Within DFT (PBEsol), Sn2Fe3 (R-3m, No. 166) ((0001) in-plane biaxial strain of -3%) is found to have a magnetic moment per atom of 1.2 Bohr magnetons per atom. When Sn2Fe3 (R-3m) is measured, the net moment is 1.26 μB/atom (roughly, at 5 K, by magnetometry, on a single crystal).

RhCrHf2 (P4/mmm, No. 123) was studied in DFT (PBEsol), where its E_form equals -0.4 eV/atom.

Within GAM, ZnAt2 (P63mc, No. 186) is found to have a calculated E_gap of 1.3 eV.

Within DFT (LDA), full-Heusler ZrCo2Ga (Fm-3m) is found to have a density of states within about 0.2 eV of the Fermi energy of 0.937 states/eV per atom and an average band velocity magnitude at EF of 2.440 10⁵ m/s.

Within hybrid DFT (HSE06), In2AsPS6 (Pmmn, No. 59) is found to have a configurational energy (Imm2 ordering taken as zero) of -0.397 meV per atom.

In3Te4 (R-3m, No. 166) was studied in vdW-DF, where its density of states within about 0.2 eV of the Fermi energy equals 0.205 states/eV per atom.

In2CuAgS4 (I-42m, No. 121) was studied in N12, where its conduction-band effective mass equals 0.09 mₑ.

Within r2SCAN+D3(BJ), Zr3Te2Se (C2/m, No. 12) is found to have a theoretical density of 7.084 g/cm3, an average nearest-neighbor distance ⟨dNN⟩ of 2.805 Å, a lattice constant a of 15.82 Å, a lattice parameter b of 5.268 Å, a lattice parameter c of 6.837 Å and a conventional unit cell angle β of 90.25 deg.

Within DFT (PBEsol), CdZnHfMg (Amm2, No. 38) is found to have an average volume per atom of 19 A^3/atom.

Within MS0, SnZnNa2SSe3 (Cm, No. 8) (remark: doubtful) is found to have a direction-averaged hole mass mh (harmonic mean) of 0.945 mₑ.

Within PET-OMat-S (machine-learned potential), V6PdPtSi4 (Pm, No. 6) (-3% strain applied along the [010] axis) is found to have a total energy per atom referenced to zero strain of 4.051 meV per atom and a σ (uniaxial, tension positive) of -2.608 GPa.

Ni2PdPtFe4 (Cmmm, No. 65) was studied in MACE-MPA-0 (machine-learned potential), where its bulk elastic modulus equals 174 GPa.

Zr3Si5C8 (P3m1) was studied in vdW-DF2 (remark: doubtful: it includes the strain energy of another functional's geometry), where its E_form equals -0.1 eV/atom.

BiCuS (P1, No. 1) was studied in hybrid DFT (HSE06) (remark: doubtful: it includes the strain energy of another functional's geometry), where its E_form equals -0.2 eV/atom.

Ni5Fe (P-62m, No. 189) was studied in DFT (PBEsol), where its theoretical density equals 9.202 g/cm3, its average nearest-neighbor distance ⟨dNN⟩ equals 2.452 Å, its lattice constant a equals 4.265 Å, its lattice parameter c equals 4.001 Å and its average distance from the Fe site to its 12 nearest neighbors equals 2.463 Å.

TaAlW2Mo2 (I4/mmm) was studied in HSEsol, where its calculated E_gap equals 0.0 eV.